Simulation summary

crystal	space group	system	method	remark	result	expt.
W3MoS2Se6	P3m1	-	HSE06@PBE	-	calculated width of the largest electronic gap close to EF 1.115 eV; calculated electronic gap between occupied and empty levels 1.115 eV	-
orthorhombic SnTi3(001) surface	-	9.4 Å slab	r2SCAN+rVV10	-	density of states within about 0.2 eV of the Fermi energy 1.246 states/eV per atom	-
Br8CaCd2Sr	-	nanosheet	r2SCAN+D4	-	CBM depth below vacuum 3.97 eV	-
rutile-type cobalt difluoride	-	-	CHGNet 0.3.0 (machine-learned potential)	-	mean atomic volume 12.1 Å^3/atom	volume 11.68 Å³/atom (diffraction)
Pd2As3P	P1	-	PET-OMat-S (machine-learned potential)	-	mean atomic volume 19.8 Å^3/atom	-
rock-salt vanadium(IV) carbide	-	neutral H interstitial defect, periodic cell with 32 atoms	revTPSS	-	density of states within about 0.4 eV of the Fermi energy 0.489 states/eV per atom	-
hafnium titanate(001) surface	P21	10.1 Å slab	MS2	-	CBM depth below vacuum 1.61 eV	-
F2HLi	R-3m	S replacing F, 1 out of 16	HSE06 hybrid DFT	-	net spin magnetisation per cell 1 Bohr magnetons	-
B1 zirconium(III) nitride(001) surface	-	13.8 Å slab	DFT (PBE)	-	surface formation energy 1.35 J/m²	-
Ge2HfSi2Ti(100) surface	C2	6.5 Å slab	MACE-MPA-0 (machine-learned potential)	-	surface formation energy 1.45 J/m²	-
Pb4Se3SnTe2(11-20) surface	R3m	4.5 Å slab	DFT (PBE)	-	calculated bandgap 1.31 eV	-
zinc-blende AlAs	F-43m	Sn substituting for As, 1 in 16	r2SCAN meta-GGA	-	calculated width of the largest electronic gap close to EF 1.284 eV; calculated electronic gap between occupied and empty levels 0.000 eV	undoped AlAs (F-43m): band gap 2.17 eV (indirect, approximate)
Ag3Pt(111) surface	Pm-3m	6.9 Å slab	DFT (PBEsol)	-	mean nearest-neighbour distance 2.800 angstrom; slab thickness between the outermost nuclei 4.671 angstrom; shortest interatomic distance 2.761 angstrom	-
GeSi4	Imma	neutral Si-on-Ge antisite, 30-atom cell, Ge-rich	PET-OMat-S (machine-learned potential)	-	defect formation enthalpy ΔHf -0.08 eV	-
HfO8Ti2V	P2	-	DFT (PBEsol)	doubtful	density of states within about 0.4 eV of the Fermi energy 0.267 states/eV per atom; spin polarisation near the Fermi level 90.05 %	-
rutile magnesium difluoride(101) surface	P42/mnm	7.7 Å slab	r2SCAN meta-GGA	-	surface formation energy 0.92 J/m²	-
Hg2SeTe(11-20) surface	P3m1	4.6 Å slab	WC	-	CBM depth below vacuum 3.62 eV	-
As2Se3	P21/c	sheet, 2 layers	PBE+D3	-	CBM depth below vacuum 3.78 eV	-
Fe2P-type GePt2	P-62m	-	r2SCAN meta-GGA	-	mean atomic volume 15.5 Å^3/atom	-
GeNi2Pt2Si3	Pm	neutral Si-site vacancy (next to 2 Ni, 4 Pt and 2 Si), pure-element reservoirs, 32-atom supercell	DFT (PBE)	doubtful: it includes the strain energy of another functional's geometry	defect formation enthalpy ΔHf 1.51 eV	-
Cl2CrO2V	-	nanosheet	DFT (PBEsol)	-	magnetic moment per atom 0.83 μB per atom	-
GeLaMn2	R-3m	-	DFT-LDA	-	mean atomic volume 18.2 Å^3/atom	-
Ag10P2S8ICl3	Cm	-	r2SCAN meta-GGA	-	ΔEf -0.39 eV per atom	-
1T-titanium(IV) selenide	-	nanosheet, 2 monolayers	r2SCAN+D3(BJ)	-	cleavage energy Ecl 0.43 J/m²	-